DFT results

HSE run on Pb8SSe3Te4 (R-3m) finished: calculated widest gap in the density of states around EF = 0.927 eV, calculated occupied-unoccupied gap = 0.927 eV
WC run on MgScS2 (R-3m), (11-20) surface, 9.0 Å film finished: electronic DOS in a window of about ±0.2 eV centered on the Fermi energy = 0.555 states/eV per atom
r²SCAN run on Ca2AuGa (P4/mmm), neutral missing Ga atom, simulation box of 32 atoms finished: electronic DOS in a window of about ±0.4 eV centered on the Fermi energy = 0.554 states/eV per atom
HSE06+D3(BJ) run on PtTe2 (P63mc), freestanding sheet, 2 layers thick (remark: doubtful) finished: calculated energy gap = 0.21 eV [measured: PtTe2 (layered 1T, P-3m1): band gap = 0.5 eV (monolayer, scanning tunneling spectroscopy)]
PET-OMat-S (machine-learned potential) run on (110)-oriented YAg8 surface (I4/mmm), 12.4-Å-thick slab finished: surface energy σ = 0.74 J m⁻²
mTASK run on Mg4AgIn5 (P4/mmm), (110) surface, 9.1 Å film finished: work function = 3.57 eV
N12 run on Mg5Si3 (I4/mcm), Si-site Pb (5-fold site), Pb doping level: 4.17% finished: electronic DOS in a window of about ±0.4 eV centered on the Fermi energy = 0.348 states/eV per atom
rVV10 run on PuNTe (P4/nmm) finished: a-axis lattice constant = 3.976 Å, length of lattice vector c = 7.757 Å
GGA-PBEsol run on Ir2CuZn (P4mm), neutral missing Cu atom, simulation box of 32 atoms finished: electronic DOS in a window of about ±0.4 eV centered on the Fermi energy = 0.730 states/eV per atom
GGA-PBEsol run on YInZnS3 (Cmcm), Zn-site Al, substitution level 1/6 finished: ΔE_sub = 0.56 eV
SCAN+rVV10 run on WGe2 (I4/mmm), Pt substituting for W, 1 in 9 (remark: doubtful: it includes the strain energy of another functional's geometry) finished: ΔE_sub = 0.97 eV
GGA-PBEsol run on Pt3Cu2 (R-3m) finished: wavenumber of the lowest-lying optical phonon at the Brillouin zone centre (negative if imaginary) = 47.21 cm-1
r²SCAN run on CaCo6Sb4 (P-6m2), Sb-site Ge (9-fold site), substitution level 1/12 finished: electronic DOS in a window of about ±0.4 eV centered on the Fermi energy = 0.601 states/eV per atom, spin polarisation of the electronic states near the Fermi level = -18.16 %
r2SCAN+D3(BJ) run on Ag2TeSO6 (Cm) finished: calculated energy gap = 0.00 eV
HISS+SOC run on (001)-oriented Y2Pt2In3 surface (C2/m), 13.6-Å-thick slab finished: calculated energy gap = 0.00 eV
r²SCAN run on PtSbSe (P213), Bi substituting for Sb, 1 in 16 finished: ΔE_sub = 0.23 eV
N12 run on InGa5BAs7 (R3m), In-site Sn, substitution level 1/4 (remark: doubtful: it includes the strain energy of another functional's geometry) finished: ΔE_sub = 0.32 eV
LDA run on (100)-oriented RbMgSb surface (P4/nmm), 17.0-Å-thick slab finished: ionisation energy = 3.68 eV
HSE run on Cd2OS (Cm) finished: calculated energy gap = 1.14 eV
PET-OMat-S (machine-learned potential) run on (001)-oriented IrCo surface (I41/amd), 5.6-Å-thick slab finished: surface energy σ = 2.87 J m⁻²
MS-B86bl run on InPS2Se2 (P1), S-site Cl (site 1 of 2), substitution level 1/12 (remark: doubtful) finished: calculated widest gap in the density of states around EF = 0.951 eV
r²SCAN run on (10-10)-oriented Mg3La3Au2In surface (P-62m), 19.6-Å-thick slab finished: surface energy σ = 1.03 J m⁻²
GGA-PBEsol run on (100)-oriented Cs2PbF2Cl2 surface (I4/mmm), 4.9-Å-thick slab finished: electron affinity (EA) = 1.24 eV
TM run on (010)-oriented Pt2GeSi2 surface (P21/m), 3.6-Å-thick slab (remark: doubtful: it includes the strain energy of another functional's geometry) finished: surface energy σ = 1.26 J m⁻²
HSE12 run on MgRh2 (P63/mmc), (10-10) surface, 4.4 Å film finished: work function = 4.07 eV
r²SCAN run on Ti4CrAlN2 (P-6m2) finished: electronic DOS in a window of about ±0.2 eV centered on the Fermi energy = 0.551 states/eV per atom, spin polarisation of the electronic states near the Fermi level = 14.70 %, largest local magnetic moment (spin contribution) = 3.120 μ_B
PET-MAD-S 1.6+D3(BJ) (machine-learned potential) run on RbAu3Si (R3), neutral interstitial Kr atom, 35-atom simulation cell, with respect to the elemental phases finished: formation energy E_f = 2.30 eV
rMS-RPBEl run on Mg4Au2Ag3 (P-3m1), neutral missing Ag atom (14-fold site), 36-atom simulation cell, with respect to the elemental phases (remark: doubtful: it includes the strain energy of another functional's geometry) finished: formation energy E_f = 0.60 eV
GGA-PBEsol run on PdPt3Te7Se (P1) finished: energy relative to the composition-weighted average of PdPt3Se8 and PdPt3Te8 in their R-3 forms = 4.363 meV per atom, isotropic Poisson ratio (VRH) = 0.358, polycrystalline P-wave velocity = 3.876 km s⁻¹, aggregate shear-wave velocity VS = 1.821 km s⁻¹, Debye temperature ΘD from the average sound velocity = 214.0 K
r²SCAN run on (10-10)-oriented Rh3Sn surface (P63/mmc), 4.8-Å-thick slab finished: electronic DOS in a window of about ±0.2 eV centered on the Fermi energy = 1.122 states/eV per atom
GGA-PBEsol run on Au2GeBi2 (P-1) finished: electronic DOS in a window of about ±0.2 eV centered on the Fermi energy = 0.413 states/eV per atom
PBEsol+DMFT run on (010)-oriented WVO4 surface (Pbcn), 11.0-Å-thick slab (remark: not the ground state) finished: largest screened d-shell local moment in the paramagnetic phase = 2.899 μ_B, maximum short-time (τ = 0) d-shell moment = 2.994 μ_B